Simulation summary

## AlB2-type ScB2 [P6/mmm]
MS2 results
lattice parameter a: 3.127 Å
c-axis length: 3.527 Å
experimental value: a = 3.146, c = 3.517 Å (AlB2 type)

## alpha-Mg
PBE+D3 results
lattice parameter a: 3.138 Å
c-axis length: 5.094 Å
experimental value: a = 3.2 Å (hcp)

## orthorhombic PdSe2 [Pbca]
BEEF-vdW results
lattice parameter a: 5.842 Å
b-axis lattice constant: 5.989 Å
c-axis length: 8.353 Å
experimental value: a = 5.741, b = 5.866, c = 7.691 Å (powder, on the paper's own axes)

## Heusler Ni2VSn [Fm-3m]
PBE+D3 results
lattice parameter a: 5.973 Å
experimental value: a = 6.035 Å (diffraction)

## Cu1 Ga3 K2 Se6 [C2/c]
HSE06+D3 results
lattice parameter a: 10.883 Å
b-axis lattice constant: 10.903 Å
c-axis length: 20.452 Å
β: 97.68 degrees

## Ru3 Sn7 [Im-3m]
revPBE results
lattice parameter a: 9.521 Å
experimental value: a = 9.351 Å (Ir3Sn7 type (D8f))

## Cs2 F6 Hf1 [P-3m1]
r²SCANh results
lattice parameter a: 6.377 Å
c-axis length: 4.980 Å
experimental value: a = 6.39, c = 5 Å (hexagonal, powder, X-ray diffraction card)

## bertrandite (Be4Si2O7(OH)2)
BLYP results
lattice parameter a: 8.849 Å
b-axis lattice constant: 15.624 Å
c-axis length: 4.653 Å
experimental value: a = 8.713, b = 15.268, c = 4.568 Å (diffraction, on the paper's own axes)

## defect chalcopyrite CdGa2S4
MS2 results
lattice parameter a: 5.592 Å
c-axis length: 10.215 Å
experimental value: a = 5.577, c = 10.08 Å (defect chalcopyrite, 298 K)

## ThSi2-type BaGe2
PBE0 results
lattice parameter a: 4.807 Å
c-axis length: 14.612 Å
experimental value: a = 4.769, c = 14.737 Å

## fluorite-type HgF2
HSE results
lattice parameter a: 5.565 Å
experimental value: a = 5.54 Å (fluorite type)

## Cr2 O12 S3 [R-3]
MS2 results
lattice parameter a: 8.131 Å
c-axis length: 22.094 Å
experimental value: a = 8.132, c = 21.943 Å (hexagonal)

## CsCl-type TlI
RPBE results
lattice parameter a: 4.445 Å
experimental value: a = 4.2 Å (CsCl type, 298 K)

## Ti2CS MAX phase
vdW-DF-cx results
lattice parameter a: 3.175 Å
c-axis length: 11.179 Å
experimental value: a = 3.21, c = 11.22 Å (MAX phase)

## Li2SO4·H2O [P21]
HSE results
lattice parameter a: 5.499 Å
b-axis lattice constant: 4.867 Å
c-axis length: 8.201 Å
β: 107.35 degrees
experimental value: a = 5.455, b = 4.869, c = 8.176 Å (diffraction, on the paper's own axes)

## Ga2 O4 Sr1 [P21/c]
LDA results
lattice parameter a: 8.232 Å
b-axis lattice constant: 8.852 Å
c-axis length: 10.554 Å
β: 93.98 degrees

## AuSe [C2/m]
revPBE+D3 results
lattice parameter a: 7.446 Å
b-axis lattice constant: 3.738 Å
c-axis length: 6.516 Å
β: 109.81 degrees
experimental value: a = 8.355, b = 3.663, c = 6.262 Å (X-ray diffraction, on the paper's own axes)

## Nd10 O1 Se14 [I41/acd]
r²SCAN results
lattice parameter a: 15.728 Å
c-axis length: 20.807 Å
experimental value: a = 15.598, c = 20.629 Å (293 K, diffraction)

## rock salt PdH
HSE06+D3 results
lattice parameter a: 4.029 Å
experimental value: a = 4.085 Å (diffraction)

## Al2 Ce1 [Fd-3m]
optB86b-vdW results
lattice parameter a: 7.925 Å
experimental value: a = 8.11 Å (MgCu2 (C15) type, X-ray diffraction)

## B3 N1 O10 Pb3 [Pnma]
r²SCAN+D4 results
lattice parameter a: 10.317 Å
b-axis lattice constant: 7.951 Å
c-axis length: 11.115 Å
experimental value: a = 10.348, b = 7.891, c = 11.212 Å (293 K, diffraction, on the paper's own axes)

## PrLuSe3 [Cmcm]
OFR2 results
lattice parameter a: 3.997 Å
b-axis lattice constant: 12.957 Å
c-axis length: 9.866 Å
experimental value: a = 4.005, b = 12.996, c = 9.865 Å (193 K, diffraction, on the paper's own axes)

## Er2CdS4 spinel
optB86b-vdW results
lattice parameter a: 11.127 Å
experimental value: a = 11.19 Å (spinel)

## Mo3 Ni2 O8 [P63mc]
r²SCAN+U results
lattice parameter a: 5.745 Å
c-axis length: 9.937 Å
experimental value: a = 5.747, c = 9.863 Å (15 K, neutron powder diffraction)